DFT results

HSE06 run on LuIr₃B₂ (space group No. 191), scandium replacing lutetium, site fraction 1/6 finished: density of states within about 0.4 eV of the Fermi level = 0.224 states/eV per atom
HSE06 run on NaAlSe₂ (space group No. 122) finished: volume = 26.4 Å³/atom; vs measured: NaAlSe2 (C2/c): volume 24.88 Å³/atom (diffraction)
r²SCAN run on Ni₂AgCu₃ (space group No. 123) finished: lattice constant a = 2.686 Å, density = 9.554 g/cm³, mean distance to the nearest neighbour = 2.482 Å, mean distance from Ni to its 12 nearest neighbours = 2.523 Å
PBEsol run on 2H-ScCuO2 (space group P63/mmc), Hg substituting for Cu, 1 in 8 finished: net spin moment of the cell = 0.942 μB, largest spin moment on one atom = 0.120 μB
PBEsol run on SrCu₂Si₂(100) surface (space group No. 139), t_film = 6.2 Å finished: work function = 3.93 eV
LDA run on InGeTe₃ (space group No. 11) (remark: without LO-TO splitting) finished: highest zone-center phonon frequency = 192 cm-1
PBEsol run on Zr₂CoS₄(010) surface (space group No. 8), t_film = 8.9 Å finished: work function = 4.51 eV
HSE06 run on antipolar orthorhombic ZrO₂ finished: calculated band gap = 5.41 eV; vs measured: ZrO2 (phase not stated): band gap 5.8 eV (gate oxide)
AM05 run on TlSe-type In₀.₅Ga₀.₅Te, germanium replacing tellurium, site fraction 1/16 (remark: doubtful: it includes the strain energy of another functional's geometry) finished: substitution energy = 1.61 eV
r²SCAN+SOC run on HfZrAuAg (space group No. 99) finished: volume = 19.5 Å³/atom
PBEsol run on Ti2BiSb (space group P21) finished: volume = 20.0 Å³/atom
r²SCAN run on Hf₄O (space group No. 43) finished: lattice constant a = 10.14 Å, lattice constant b = 11.18 Å, lattice constant c = 6.440 Å, density = 13.28 g/cm³, mean distance to the nearest neighbour = 2.248 Å, shortest distance between two atoms = 2.231 Å
HSE06 run on Cd6S2SeTe3 (space group P3m1), neutral Te-on-Cd antisite (site 2 of 6), 36-atom cell finished: calculated widest gap near the Fermi level = 1.058 eV, calculated gap between filled and empty levels = 1.058 eV
PBEsol run on Sr₃RuFe₂O₉ (space group No. 164), manganese replacing iron, site fraction 1/6 finished: density of states within about 0.4 eV of the Fermi level = 0.420 states/eV per atom, spin polarisation near the Fermi level = 30.55 %, net spin moment of the cell = 28.79 μB, largest spin moment on one atom = 3.095 μB
rVV10 run on Bi₂Sb₄S₄Te₅ (space group No. 8) finished: formation energy = -0.25 eV/atom
r²SCAN run on Cr₄Fe (space group No. 12) (remark: doubtful) finished: volume = 11.4 Å³/atom
HISS run on Rh2Pt3 (space group I4/mmm), (110) surface, 7.7 Å film (remark: doubtful: it includes the strain energy of another functional's geometry) finished: surface energy = 2.31 J/m2
HSE06 run on SrCaMgAsSb(100) surface (space group No. 36), t_film = 9.0 Å finished: ionization energy = 3.98 eV
r²SCAN run on MnTiF₆ (space group No. 148), neutral fluorine vacancy, 32-atom simulation cell finished: mean outward shift of the defect site's first shell of neighbours = 0.117 Å, largest shift of a host atom = 0.403 Å
HSE06 run on tetragonal Cr₂B, chlorine replacing boron, x_Cl = 12.5% finished: density of states within about 0.4 eV of the Fermi level = 0.498 states/eV per atom
PBEsol run on Ti₅Ni₆Al (space group No. 71) finished: density of states within about 0.4 eV of the Fermi level = 1.093 states/eV per atom
PBEsol run on Sr2MnCu3As4 (space group P-4m2), P substituting for As (site 2 of 3), 1 in 16 (remark: not the ground state) finished: substitution energy = -0.08 eV
AM05 run on Ti₄Rh₅Al (space group No. 123) finished: density of states within about 0.2 eV of the Fermi level = 0.951 states/eV per atom
PBEsol run on SrTeO₄ (space group No. 88), neutral strontium vacancy, pure-element reservoirs, 24-atom supercell finished: formation energy = 11.05 eV
r²SCAN+D3(BJ) run on Ca₂CdI₆ (space group No. 12) finished: formation energy = -1.72 eV/atom
r²SCAN run on Y₂Sc₄InN₇ (space group No. 44), neutral nitrogen vacancy (site 4 of 7), pure-element reservoirs, 28-atom supercell finished: formation energy = 4.07 eV
HSE06 run on ordered Si₀.₅Sn₀.₅ (space group No. 58) finished: volume = 27.0 Å³/atom
optB88-vdW run on Sn₂PtSe₆ (space group No. 162), 2D sheet, thickness 1 layer finished: cleavage energy = 0.35 J/m2
PET-OMat-S (machine-learned potential) run on Sc₄Rh₂AuCu (space group No. 166), nickel replacing copper, site fraction 1/4 finished: substitution energy = -0.40 eV
r²SCAN+SOC run on CaHg2 (space group P6/mmm), neutral Hg-on-Ca antisite, 36-atom cell finished: density of states within about 0.4 eV of the Fermi level = 0.428 states/eV per atom
PBEsol run on CsInF₃ (space group No. 148) finished: volume = 20.3 Å³/atom
HSE06 run on FeSn, (10-11) film, about 8 Å thick, with Pb for the outermost Sn finished: calculated band gap = 0.00 eV